zinc blende ZnS in #216; HSE; calculated band gap: 3.38 eV [measured: band gap 3.7 eV (zinc blende)]
CdIn5Sn2O12 in R3; r²SCAN; calculated band gap: 0.00 eV
LaYScAlO6 in #2; evGW0; calculated band gap: 8.10 eV
Cd16O3S13 in #115; HSE; calculated band gap: 1.47 eV
TaOs4Al3 in #229; r²SCAN; calculated band gap: 0.00 eV
Ca2MgP2 in #36; GW (G0W0@r²SCAN); calculated band gap: 2.63 eV
LaBN2 in #167; evGW0; calculated band gap: 3.67 eV
ordered CaHf0.5Zr0.5O3 in #86; G0W0 with spin-orbit coupling; calculated band gap: 6.36 eV
PdHf3O8 in P2; HSE; calculated band gap: 2.71 eV
Y3NiIr2Al3 in P-62m; r²SCAN; calculated band gap: 0.00 eV
Mg2Zn2InNS4 in Pca21; r²SCAN; calculated band gap: 0.91 eV
Mn2Fe3Be in #194; r²SCAN; calculated band gap: 0.00 eV
HfWC2 in #194; revTPSS; calculated band gap: 0.00 eV
orthorhombic MgSiN2 in Pna21; HSE; calculated band gap: 5.56 eV [measured: band gap 5.6 eV (wurtzite-type superstructure, orthorhombic, powder, X-ray absorption and emission spectroscopy)]
CaBe2N2 in #140; GGA-PBEsol; calculated band gap: 2.42 eV
BeB12N2 in R-3m; DD-r²SCANH; calculated band gap: 4.04 eV
SrGaGeN3 in #4; HSE; calculated band gap: 3.68 eV
tellurium trioxide in #136; r²SCAN+rVV10; calculated band gap: 1.32 eV [measured: TeO3 (VF3-type rhombohedral (phase I, beta-TeO3), R-3c): band gap 3.25 eV (powder)]
Zr9Te8 in #44; r²SCAN; calculated band gap: 0.00 eV
Cr3Si in Pm-3n; r²SCAN; calculated band gap: 0.00 eV [measured: band gap 0 eV (A15, metallic, no gap)]
alpha-DyAl3; r²SCAN (remark: 4f levels left out); calculated band gap: 0.00 eV
NH4NaLi2Lu3Be2F17 in R3; PBE0; calculated band gap: 9.44 eV
Sc6In2O in P-3m1; r²SCAN; calculated band gap: 0.00 eV
perovskite calcium hafnate; r²SCAN; calculated band gap: 5.04 eV